Simulation summary

With DFT-PBE, we obtain for the point defect As_Te in Pb₂STe (R3̄m) (doped with 14.3% arsenic) (remark: doubtful) a total spin moment per cell of 0.271 μ_B and a max. atomic spin moment ms of 0.038 μ_B.

With DFT-PBE, we obtain for the (11-20) surface of YCuOTe (P3m1) (6.0 Å film) an EA of 2.75 eV.

Calculations on the (001) surface of TiCr2Si6 (C222) (6.3 Å film) with DFT-PBE (remark: doubtful) yield an average nearest-neighbour interatomic distance of 2.475 Å, a film thickness measured between the outermost atomic centers of 4.440 Å and a minimum nearest-neighbour distance of 2.369 Å.

With PET-MAD-S 1.6 (machine-learned potential), we obtain for a neutral Te interstitial in GeSb2Te4 (R3m) (28-atom cell, from the pure elements) (remark: doubtful: it includes the strain energy of another functional's geometry) an energy of formation of 2.12 eV.

Calculations on W₂CaBaO₈ (I4̄) with DFT-r2SCAN yield an isotropic aggregate VS of 2.143 km s⁻¹ and a θD from the mean sound velocity of 290.1 K.

Calculations on vanadium at the tantalum position in TaTiZrN₃ (P3m1) (1 out of 4) with MACE-MPA-0 (machine-learned potential) yield a substitution energy E_sub of -0.12 eV.

With DFT-r2SCAN, we obtain for a neutral Al vacancy (site 2 of 2) in Ga3Al2N5 (R3m) (40-atom cell) an average outward movement of the atoms coordinating the defect site of 0.241 Å and a maximum host-atom displacement of 0.273 Å.

With DFT-PBEsol, we obtain for the (110) surface of Cs2PtH3F3 (Fmm2) (6.2 Å film) a surface energy of 0.15 J m-2.

Calculations on the SnCuAg (100) surface (I4/mmm) (6.2 Å thick film) with DFT (LDA) (remark: doubtful: the cells may differ in a second way, such as a distortion that only some of them made, so their differences needn't come from the stated change) yield a workfunction of 4.51 eV.

Calculations on the cubic AlCs₃F₆ (110) surface (Fm3̄m) (13.0 Å thick film) with DFT-r2SCAN yield an average nearest-neighbour interatomic distance of 2.151 Å, a film thickness measured between the outermost atomic centers of 11.85 Å and a minimum nearest-neighbour distance of 1.780 Å.

With DFT-PBE, we obtain for the marcasite LiO₂ (001) surface (Pnnm) (6.6 Å thick film) a density of states within about 0.2 eV of the Fermi energy of 0.797 states/eV per atom.

Calculations on the RbCsO₂ (100) surface (Imm2) (10.5 Å thick film) with TPSS yield an E_vac − E_VBM of 1.93 eV.

Calculations on Ga₃InCd₂S₈ (C2) with r²SCAN+D3(BJ) yield a me* of 0.24 m0.

With MACE-MPA-0+D3(BJ) (machine-learned potential), we obtain for ZnCdCl₄ (C2/m) a G_Hill of 11.55 GPa and an E_VRH of 29.76 GPa.

In experiments on undoped Ba2CaWO6 (I4/m), the band gap is 3.6 eV (powder, diffuse reflectance). Calculations on a neutral F interstitial in Ba2CaWO6 (I4/m) (30-atom cell) with HSEsol (remark: doubtful) yield a theoretical largest energy gap near the Fermi level of 3.125 eV.

Calculations on Hf₃As₂S₃ (P6̄2m) with DFT-r2SCAN yield a density of states within about 0.2 eV of the Fermi energy of 0.129 states/eV per atom.

Calculations on the neutral point defect v_Zn in Ag₃Zn (P6₃/mmc) (24 atoms per supercell) with DFT-r2SCAN yield an average outward movement of the atoms coordinating the defect site of -0.009 Å and a maximum host-atom displacement of 0.049 Å.

With DFT-r2SCAN, we obtain for the scheelite-type NaO₄I (001) surface (I4₁/a) (8.5 Å thick film) a surface energy of 0.25 J m-2.

Calculations on the NbTiO₄ (100) surface (Imm2) (5.9 Å thick film) with DFT (LDA) (remark: doubtful: it includes the strain energy of another functional's geometry) yield a surface energy of 0.58 J m-2.

Calculations on the TiBi₂MgO₆ (112̄0) surface (R3̄) (11.3 Å thick film) with PBE+rVV10L yield an EA of 3.72 eV.

Calculations on Pb₃S₂Se (C2/m) with DFT-PBE yield a heat of formation of -0.55 eV atom⁻¹.

With PBE+D3(BJ), we obtain for the HgCdSe₂ (112̄0) surface (P3m1) (6.6 Å thick film) an EA of 4.36 eV.

Calculations on AsNbO4 (Pna21) with SevenNet-0 (machine-learned potential) yield a V/N of 14.1 Å³ per atom.

Calculations on AlGa₃P₃As (R3m) with DFT-PBEsol yield a V/N of 20.8 Å³ per atom.

Calculations on a neutral B interstitial in WC-type NbN (P-6m2) (36-atom cell) with DFT-PBE yield a density of states within about 0.4 eV of the Fermi energy of 0.202 states/eV per atom.

In experiments on Si (Fd-3m), the volume is 20.02 Å³/atom (298 K, diffraction). With DFT-PBEsol, we obtain for hexagonal diamond Si a V/N of 20.1 Å³ per atom.

Calculations on the SnGeS₂ (010) surface (Cm) (3.9 Å thick film) with HSE06@PBE yield a theoretical smallest valence-to-conduction band gap at the same k-point of 2.034 eV.

Calculations on the neutral point defect Cuᵢ in Nb₂Li₁₆N₈O (R3̄) (27-atom supercell, elemental reference states) with DFT-PBEsol (remark: doubtful: it includes the strain energy of another functional's geometry) yield an energy of formation of 3.59 eV.

With DFT-PBEsol, we obtain for the rock-salt HfN (001) surface (Fm3̄m) (6.7 Å thick film) a density of states within about 0.2 eV of the Fermi energy of 0.319 states/eV per atom.

With DFT-PBE, we obtain for the point defect Ge_Ga in cubic GaAs (1 out of 16) an a of 5.789 Å, a mean dopant–neighbour distance over the 4 closest atoms of 2.537 Å and a volumetric strain based on volume per atom of 1.127 %.

With PBE+D3(BJ), we obtain for SnGeBi2Sb2Te8 (Cm) a heat of formation of -0.17 eV atom⁻¹.

With DFT-PBE, we obtain for In3Al3P2Sb4 (Cm) a heat of formation of -0.14 eV atom⁻¹.